DFT results

We ran DFT-LDA on LiCaP (P-62m) and found that its hole mass (harmonic mean over directions) is 0.308 m_e.

When Zr2InC MAX phase (P63/mmc) (+2% biaxial strain in the (0001) plane, other dimensions held) is calculated with DFT-LDA, the energy relative to the unstrained cell is 13.13 meV/atom and the mean in-plane stress, positive in tension is 6.459 GPa.

When FeC₂N₂S₂ (P1̄) is calculated with HSE06 hybrid DFT, the largest spin moment on one atom is 1.732 μB. Experimentally, FeC2N2S2 (C2/m) has an ordered moment of 4.95 μB (for Fe, 10 K, neutron powder diffraction).

When L10 CoPd is calculated with WC, the net moment is 1.1 μB per atom. Measurements on CoPd (alloy, Fm-3m) find a saturation moment per atom of 1.165 μB (magnetic induction).

We ran DFT (PBE) on Sr₂TiRuO₆ (P4/mbm) and found that its density of states within about 0.4 eV of the Fermi level is 0.265 states/eV per atom, its spin polarisation near the Fermi level is -24.55 % and its largest spin moment on one atom is 1.233 μB.

When Hf₃ZrS₈ (Pmm2) is calculated with DFT (PBEsol), the energy of formation is -1.4 eV per atom.

We ran r²SCAN+rVV10 on ZnPb₃O₄ (P4mm) (+1% axial strain along [100] at fixed cross-section) and found that its hole mass (harmonic mean over directions) is 1.741 m_e, its energy relative to the unstrained cell is 0.534 meV/atom and its uniaxial stress, positive in tension is 1.051 GPa.

When GeSi₃O₈ (P4̄) (under biaxial strain of +0.8% in the (001) plane) is calculated with DFT (PBE), the theoretical smallest direct gap is 5.590 eV.

We ran DFT-LDA on HfZr₄O₁₀ (I4/m) (under biaxial strain of +1.5% in the (001) plane) and found that its hole mass (harmonic mean over directions) is 0.697 m_e.

We ran DFT-LDA on Ga₂PAs (P4̄m2) and found that its elastic constant C33 is 129.0 GPa, its elastic constant C44 is 63.85 GPa, its Poisson's ratio (Hill average) is 0.242, its Vickers hardness (empirical estimate) is 7.679 GPa, its longitudinal speed of sound in a polycrystal is 5.540 km/s and its transverse speed of sound in a polycrystal is 3.232 km/s.

We ran DFT (PBE) on Ba₂ZrPbO₆ (P4/mmm) (remark: without LO-TO splitting) and found that its top optical phonon is 695 cm⁻¹.

When Al4Sb3P (P-43m) (on the lattice of Ga4Sb3P) is calculated with r2SCAN meta-GGA, the shear modulus (Hill average) is 35.64 GPa, the Young's modulus (Hill average) is 90.90 GPa, the elastic constant C11 is 100.6 GPa, the elastic constant C12 is 50.83 GPa and the elastic constant C44 is 45.37 GPa.

When HfNb₃N₄ (P6̄m2) is calculated with PET-OMAD-S (machine-learned potential), the elastic constant C44 is 153.4 GPa.

We ran AM05 on La₂YScO₆ (P3m1) and found that its theoretical smallest direct gap is 3.361 eV.

We ran r2SCAN meta-GGA on CsH2PO4 (P21) (-2.4% biaxial strain in the (001) plane, other dimensions held) and found that its static permittivity is 6. Experimentally, unstrained CsH2PO4 (P21/m) has a static permittivity of 6.15 (285 K, at 9.5 GHz).

We ran r2SCAN meta-GGA on Sr₂YFe₃O₈ (P4/mmm) and found that its largest spin moment on one atom is 3.930 μB.

When YInN₂ (R3̄m) is calculated with DFT (PBE), the lowest optical phonon at the zone centre (negative if imaginary) is 101.8 cm⁻¹.

We ran r2SCAN meta-GGA on Hf3Zr2O10 (I4/mmm) (remark: doubtful) and found that its hole mass (harmonic mean over directions) is 0.736 m_e.

When TaCo₇ (P4/mmm) (keeping the MnCo₇ lattice) is calculated with DFT-LDA, the density of states within about 0.2 eV of the Fermi level is 1.424 states/eV per atom, the spin polarisation near the Fermi level is 6.23 % and the largest spin moment on one atom is 1.448 μB.

We ran HSE06@PBE on Zn₂GeSiN₄ (Pc) (-1.5% [001] uniaxial strain) and found that its theoretical smallest direct gap is 4.048 eV.

We ran DFT (PBE) on Mg5In (P-62m) (+0.75% uniaxial strain along [0001]) and found that its volume is 23 Å³ per atom.

We ran DFT (PBE) on HfTiSi2 (P21/m) (-1.6% uniaxial strain along [100]) and found that its density of states within about 0.2 eV of the Fermi level is 0.274 states/eV per atom, its energy relative to the unstrained cell is 3.617 meV/atom and its uniaxial stress, positive in tension is -4.467 GPa.

We ran DFT (PBE) on GaTiTaO6 (P42nm) (at 2.5 GPa) and found that its theoretical smallest direct gap is 1.802 eV.

When Y₄Mn₁₃B₄ (Cmmm) is calculated with DFT (PBE), the largest spin moment on one atom is 2.840 μB.

When LiCr₃O₈ (Pnnm) (FM spin arrangement) is calculated with AM05, the largest spin moment on one atom is 2.568 μB.

We ran DFT (PBE) on an ultrathin sheet of AuHO₂ (uniaxial Δa/a_0 = +0.75%, with a the shortest lattice vector) (remark: doubtful) and found that its theoretical smallest direct gap is 1.734 eV.

We ran PET-OMat-S (machine-learned potential) on Ce2TeS (P4/mmm) (-0.5% biaxial strain in the (100) plane) and found that its energy relative to the unstrained cell is 0.394 meV/atom and its mean in-plane stress, positive in tension is -0.459 GPa.

When HfSiO₄ (P4̄2₁m) is calculated with DFT (PBE), the energy of formation is -2.9 eV per atom. When HfSiO4 (hafnon (zircon structure), I41/amd) is measured, the formation enthalpy is -2050.6 kJ/mol (298 K, drop solution calorimetry).

We ran DFT (PBE) on NiBi2 (C2/m) (-2.4% biaxial strain in the (001) plane) and found that its longest distance from Ni to its first shell of neighbours is 2.979 Å and its strain normal to the (001) plane is 2.152 %.

When Ga₇AlN₈ (P3m1) (under biaxial strain of +1% in the (0001) plane) is calculated with MACE-MPA-0 (machine-learned potential), the volume is 12 Å³ per atom.

We ran DFT-LDA on AgInFe4O8 (F-43m) (remark: not the ground state; doubtful: the average over energy may be far from the value at the Fermi level itself, and can even change the other way) and found that its density of states within about 0.4 eV of the Fermi level is 1.030 states/eV per atom and its spin polarisation near the Fermi level is -7.62 %.

When Pb₃ZrTi₂O₉ (P4mm) is calculated with DFT-LDA (remark: doubtful: it includes the strain energy of another functional's geometry), the energy of formation is -2.7 eV per atom.